First-principles data

| Crystal | Symmetry | System | Theory | Remark | Result | measured |
|---|---|---|---|---|---|---|
| SnGe2Si5 | I-42m | neutral Si-on-Ge antisite, 32-atom cell, from the pure elements | r2SCAN meta-GGA | - | formation energy 0.00 eV | - |
| beta-HgS | F-43m | - | r2SCANh | - | computed widest gap near the Fermi level 0.321 eV; computed gap between filled and empty levels 0.321 eV | HgS (F-43m): optical gap 0.54 eV (film, absorption edge from transmission and reflection) |
| SrPdGe3 | I4mm | - | r2SCAN meta-GGA | - | lattice constant a 4.495 Å; lattice constant c 10.23 Å | a = 4.468 Å (X-ray powder diffraction) |
| Pd2NiAu | R-3m | (10-10) surface plane, 4.8 Å film | r2SCAN meta-GGA | - | surface energy 1.58 J/m² | - |
| Al3BP2As2 | Pmm2 | - | HSE06 hybrid DFT | - | computed widest gap near the Fermi level 1.419 eV; computed gap between filled and empty levels 1.419 eV | - |
| PtTiNb2S8 | P3m1 | - | rVV10 | - | density of states within about 0.4 eV of the Fermi level 0.418 states/eV per atom | - |
| double perovskite Sr2AlNbO6 | - | substitutional sodium impurity at the niobium site (NaNb), 1 in 4 | r2SCAN meta-GGA | - | net spin moment of the cell 3.999 μB; largest spin moment on one atom 0.380 μB | - |
| Sn5Ge8Si | Imm2 | - | SG4 | - | density of states within about 0.4 eV of the Fermi level 0.103 states/eV per atom | - |
| ordered ZnS0.25Se0.5Te0.25 | R3m | - | MACE-MPA-0 (machine-learned potential) | - | bulk modulus 52 GPa | - |
| Sr2PbSnO6 | P21/c | (010) surface plane, 11.8 Å film | HISS | - | computed smallest direct gap 2.698 eV | - |
| ordered MgSn0.5Si0.5As2 | I-4 | (100) surface plane, 12.0 Å film | HISS | - | computed band gap 1.67 eV | - |
| SrPtSb | P-6m2 | neutral H interstitial, 24-atom cell, from the pure elements | optPBE-vdW | - | formation energy 0.18 eV | - |
| Ti5Ru6Al | Immm | (001) surface, 6.4 Å film | HSE06 hybrid DFT | - | computed band gap 0.00 eV | - |
| SrCu2O2 | I41/amd | substitutional titanium impurity at the strontium site (TiSr), 1 in 6 | N12 | - | computed widest gap near the Fermi level 0.473 eV; computed gap between filled and empty levels 0.115 eV | undoped SrCu2O2 (I41/amd): band gap 3.3 eV (298 K) |
| ordered MoS1.25Se0.75 | P3m1 | substitutional antimony impurity at the sulfur site (SbS) (site 1 of 5), 6.67% Sb | r2SCAN+D3(BJ) | - | computed gap between filled and empty levels 0.000 eV | - |
| CaPt4Si2 | P42/mnm | neutral silicon self-interstitial (Si_i), 28-atom cell | r2SCAN meta-GGA | - | largest shift of a host atom 0.812 Å | - |
| HgZnSeTe | Pmn21 | - | r2SCAN+SOC | - | volume 28.4 Å³ per atom | - |
| BaGa2Al4 | - | thin film exposing the (110) face, about 9 Å thick (on the ordered crystal's own axes), with Ge for the outermost Ga | GGA-PBEsol | - | work function 3.92 eV | - |
| HfNbN2 | P-6m2 | neutral Nb-on-Hf antisite (site 1 of 2), 48-atom cell | HSE06 hybrid DFT | - | density of states within about 0.4 eV of the Fermi level 0.214 states/eV per atom | - |
| CuSeO4 | P-1 | substitutional fluorine impurity at the oxygen site (FO) (site 2 of 4), 1 in 24 | r2SCAN-L | - | net spin moment of the cell 5 μB; largest spin moment on one atom 0.641 μB | - |
| ordered CdPtSi0.25Ge0.75 | Pm | - | r2SCAN+rVV10 | doubtful: it includes the strain energy of another functional's geometry | energy of mixing from CdPtSi and CdPtGe in the Pnma structure -1.521 meV/atom | - |
| V2CrCo | P4/mmm | - | r2SCAN meta-GGA | doubtful | formation energy -0.08 eV per atom | - |
| La2Cu3Pd3Ni4 | Cmmm | - | r2SCAN meta-GGA | - | mean distance from Cu to its 8 nearest neighbours 2.552 Å | - |
| La2Sc4Ge3O2 | I4/mmm | substitutional carbon impurity at the oxygen site (CO), 1 in 6 | r2SCAN meta-GGA | - | substitution energy 5.42 eV | - |
| NbMn2S6 | - | 2D form | HSE06 hybrid DFT | doubtful | work function 5.69 eV | - |
| ordered Hf0.25Zr0.75N | P4/mmm | (110) surface plane, 4.5 Å film | r2SCAN meta-GGA | - | work function 2.72 eV | - |
| CdPSe2S | C2/m | 2D form, 2 layers | HSE06+D3 | - | computed band gap 2.47 eV | - |
| Pd2Zn5 | - | (100) film, about 13 Å thick, with Li for the outermost Zn | GAM | - | work function 3.36 eV | - |
| HfTaGe | P4/nmm | - | optB86b-vdW | - | computed band gap 0.00 eV | - |
| Y2Ga3Al3 | R-3m | - | GGA-PBEsol | - | volume 18.8 Å³ per atom | - |
| ordered Cd0.125Zn0.875S0.75Te0.25 | Cm | substitutional antimony impurity at the tellurium site (SbTe) (next to 1 Cd and 3 Zn), 1 in 4 | r2SCAN meta-GGA | doubtful | net spin moment of the cell 0.333 μB; largest spin moment on one atom 0.094 μB | - |
| YInSe3 | P21/m | (010) surface plane, 8.3 Å film | GW (G0W0@PBE) | - | computed band gap 3.25 eV | - |